{"formula": "NaLiBe2P2", "sg": "P-3m1", "case": "on the lattice of NaLiBe2As2", "xc": "GGA-PBEsol", "remark": "without LO-TO splitting", "top zone-centre optical mode [cm^-1]": 572}
{"formula": "tetragonal scheelite bismuth vanadate", "xc": "HSE06", "remark": "without LO-TO splitting", "top zone-centre optical mode [cm^-1]": 857, "measured": "BiVO4 (monoclinic scheelite (clinobisvanite), C2/c): highest zone-centre phonon 826 cm⁻¹ (powder, Raman spectroscopy)"}
{"formula": "monoclinic C₂H₃AgClN", "sg": "P2₁/m", "case": "at 1.5 GPa", "xc": "rVV10", "remark": "without LO-TO splitting", "top zone-centre optical mode [cm^-1]": 3029}
{"formula": "hexagonal Sc₂PBi", "sg": "P6₃/mmc", "case": "+1% biaxial strain in the (11-20) plane", "xc": "GGA-PBEsol", "remark": "without LO-TO splitting", "top zone-centre optical mode [cm^-1]": 344}
{"formula": "tetragonal ZnMgS₂", "sg": "I4̄2d", "case": "+3% uniaxial strain along [110], other dimensions held", "xc": "GGA-PBEsol", "remark": "without LO-TO splitting", "top zone-centre optical mode [cm^-1]": 334}
{"formula": "hexagonal ZnAuLa", "sg": "P6̄m2", "xc": "r²SCAN", "remark": "without LO-TO splitting", "top zone-centre optical mode [cm^-1]": 163}
{"formula": "monoclinic lead metaniobate", "sg": "C2/m", "xc": "vdW-DF2", "remark": "without LO-TO splitting", "top zone-centre optical mode [cm^-1]": 781}
{"formula": "monoclinic Bi₃SbO₂S₄", "sg": "Cm", "xc": "MACE-MPA-0+D3(BJ) (machine-learned potential)", "remark": "without LO-TO splitting", "top zone-centre optical mode [cm^-1]": 504}
{"formula": "Y3Ag4InSe8", "sg": "C2/m", "xc": "MACE-MPA-0 (machine-learned potential)", "remark": "without LO-TO splitting", "top zone-centre optical mode [cm^-1]": 244}
{"formula": "cubic RhGe₂", "sg": "Fm3̄m", "xc": "PET-OMAD-S (machine-learned potential)", "remark": "without LO-TO splitting", "top zone-centre optical mode [cm^-1]": 186}
{"formula": "tetragonal Ni₂ZrP₂", "sg": "I4/mmm", "case": "+0.5% biaxial strain in the (100) plane", "xc": "HSE06", "remark": "without LO-TO splitting", "top zone-centre optical mode [cm^-1]": 479}
{"formula": "rhombohedral Ge₅SSe₃Te", "sg": "R3m", "xc": "LDA", "remark": "without LO-TO splitting", "top zone-centre optical mode [cm^-1]": 244}
{"formula": "monoclinic SnGeSi₆", "sg": "Cm", "xc": "GGA-PBEsol", "remark": "without LO-TO splitting", "top zone-centre optical mode [cm^-1]": 472}
{"formula": "tetragonal CdCuAgSiS₄", "sg": "I4̄", "xc": "MACE-MPA-0 (machine-learned potential)", "remark": "without LO-TO splitting", "top zone-centre optical mode [cm^-1]": 459}
{"formula": "rhombohedral Al₃Co₄La", "sg": "R3̄m", "xc": "HSE06", "remark": "without LO-TO splitting", "top zone-centre optical mode [cm^-1]": 400}
{"formula": "orthorhombic PtPdSc₂Ca", "sg": "Cmcm", "xc": "PET-MAD-S 1.6 (machine-learned potential)", "remark": "without LO-TO splitting", "top zone-centre optical mode [cm^-1]": 290}